When Co<sub>2</sub>Au (P6<sub>3</sub>/mmc, hexagonal) (under 6 GPa pressure) is calculated with MACE-MPA-0 (machine-learned potential), the volume is 13 Å³/atom. We ran PET-OMAD-S (machine-learned potential) on Ti<sub>3</sub>Ta<sub>2</sub>Nb<sub>3</sub>C<sub>4</sub> (P3m1, trigonal) ((0001)-plane biaxial strain: +1.2%) and found that its strain energy is 4.586 meV/atom and its average in-plane stress (tensile positive) is 4.496 GPa. We ran MACE-MPA-0 (machine-learned potential) on AlFeO<sub>3</sub> (R3c, rhombohedral) (remark: not the ground state; without LO-TO splitting) and found that its ω<sub>max</sub>(Γ) is 614 1/cm. When an ultrathin sheet of CuCl<sub>2</sub> is calculated with r²SCAN, the net magnetic moment μ is 0.0 Bohr magnetons per atom. When TaN (P-62m, hexagonal) (ε<sub>biax</sub> = +3% in the (0001) plane, all other strains zero) is calculated with PET-OMAD-S (machine-learned potential), the strain energy is 42.23 meV/atom and the average in-plane stress (tensile positive) is 19.01 GPa. We ran PBEsol on B2 LaIn and found that its bulk modulus is 54 GPa. When Al<sub>2</sub>AsSb (P-4m2, tetragonal) ((001)-plane biaxial strain: +2%) is calculated with revPBE, the calculated E<sub>gap</sub> is 0.7 eV. Experiment gives ZnAg (Pm-3m) a C11 of 101.9 GPa (ultrasonic pulse-echo data of Matsuo 1980) and a C44 of 54.8 GPa (ultrasonic pulse-echo data of Matsuo 1980). When CsCl-type ZnAg is calculated with SevenNet-l3i5 (machine-learned potential), the elastic modulus C<sub>11</sub> is 88.81 GPa, the elastic modulus C<sub>12</sub> is 95.39 GPa and the elastic modulus C<sub>44</sub> is 19.02 GPa.